HSE06 predicts that TiTaO3F3 (R3) has a theoretical direct gap E_g^dir of 4.45 eV.
r2SCAN gives Cu4ZnO3 (P2_1/c) a magnetization M of 0.00 μB/atom.
HSE06+D3 gives As2O3 (P-421c) a theoretical direct gap E_g^dir of 4.48 eV, a theoretical density of 3.34 g/cm3 and a signed distance to the hull of all other phases (positive above) of 65 meV per atom. Experiment gives As2O3 (amorphous) a density of 3738 kg/m³ (298 K). Experiment gives As2O3 (monoclinic, P21/c) a band gap of 4.0 eV.
r2SCAN predicts that Sr3SnO4 (R3m) has a volume per atom of 17.2 Å^3/atom.
r2SCAN predicts that Ba3Sb2P4 (Cc) has a ΔE_f of -0.91 eV atom⁻¹.
r2SCAN+rVV10 gives Bi4O5S (Pcc2) a magnetization M of 0.00 μB/atom.
r2SCAN+rVV10 gives Cu3AsP (P-3m1) a ΔE_f of -0.04 eV atom⁻¹.
r2SCAN+rVV10 predicts that Pd2SnRuTe6 (P2_1/c) (without spin polarization) has a theoretical density of 8.24 g/cm3, a cohesive energy E_c of 3.73 eV atom⁻¹ and a Fermi-level density of states of 0.382 per eV per atom.
r2SCAN+rVV10 predicts that Bi2Ge2S5 (P2_1/m) has a theoretical density of 5.90 g/cm3, a signed distance to the hull of all other phases (positive above) of 62 meV per atom and a cohesive energy E_c of 3.50 eV atom⁻¹.
r2SCAN gives Eu2Y2Se5 (C2/m) a volume per atom of 28.9 Å^3/atom.
r2SCAN+U predicts that CuZnV2O6 (Cc) (remark: the magnetic order is undecided) has a magnetization M of 0.10 μB/atom.
r2SCAN+U gives NiCr3O6 (R-3m) a volume per atom of 10.5 Å^3/atom.
r2SCAN+U gives MgCd2FeSn2O8 (C2/m) a ΔE_f of -1.89 eV atom⁻¹.
r2SCAN+rVV10 gives K2BaTe2 (P4/nmm) a magnetization M of 0.00 μB/atom.
r2SCAN gives WB2 (Pnma) a magnetization M of 0.00 μB/atom.
r2SCAN predicts that ZrTi2Si (I4/mmm) has a magnetization M of 0.00 μB/atom.
r2SCAN+U gives Ba2FeCrO5 (Pmma) a ΔE_f of -2.50 eV atom⁻¹.
r2SCAN gives VRu3Ge2 (P4/nmm) (remark: the magnetic order is undecided) a magnetization M of 0.00 μB/atom.
r2SCAN predicts that Ga9O8 (C2/m) has a theoretical density of 5.82 g/cm3, a cohesive energy E_c of 4.37 eV atom⁻¹ and a Fermi-level density of states of 0.084 per eV per atom.
r2SCAN gives Co2Rh (Fd-3m) a ΔE_f of -0.03 eV atom⁻¹.
r2SCAN+rVV10 predicts that Cu4Bi2O (P1) has a signed distance to the hull of all other phases (positive above) of 53 meV per atom.
HSE06 predicts that MnS (I4/m) has a theoretical direct gap E_g^dir of 3.42 eV and a theoretical density of 2.77 g/cm3. As measured, MnS (Fm-3m) has a density of 3990 kg/m³ (298 K).
r2SCAN+rVV10 gives MoTcBr7 (P-1) a ΔE_f of -0.65 eV atom⁻¹.
r2SCAN predicts that PdHfF6 (R-3) has a theoretical density of 5.45 g/cm3, a signed distance to the hull of all other phases (positive above) of 36 meV per atom and a cohesive energy E_c of 5.01 eV atom⁻¹.
r2SCAN+U predicts that Y3MnO6 (P4/mmm) has a ΔE_f of -3.30 eV atom⁻¹.
r2SCAN gives SrHf2CoP4 (R-3m) a volume per atom of 19.2 Å^3/atom.
r2SCAN+rVV10 gives La5Sb4P (I4/m) a volume per atom of 33.4 Å^3/atom.
r2SCAN+D4 gives Li2AuBi (Pnma) a volume per atom of 19.0 Å^3/atom. Experimentally, Li2AuBi (F-43m) has a volume of 18.38 Å³/atom (diffraction).
r2SCAN predicts that Mn3Ru3Sn2 (P-6m2) has a theoretical density of 9.41 g/cm3, a signed distance to the hull of all other phases (positive above) of 170 meV per atom, a cohesive energy E_c of 4.43 eV atom⁻¹ and a Fermi-level density of states of 0.79 per eV per atom.
r2SCAN predicts that Cr2SnGe (Pmma) has a theoretical density of 6.01 g/cm3, a signed distance to the hull of all other phases (positive above) of 88 meV per atom, a cohesive energy E_c of 3.45 eV atom⁻¹ and a Fermi-level density of states of 0.17 per eV per atom.
r2SCAN gives Cr2OsO6 (P4_2/mnm) a ΔE_f of -1.88 eV atom⁻¹.
HSE06 gives RbKAuBi (P2_1/m) a theoretical E_gap of 1.44 eV.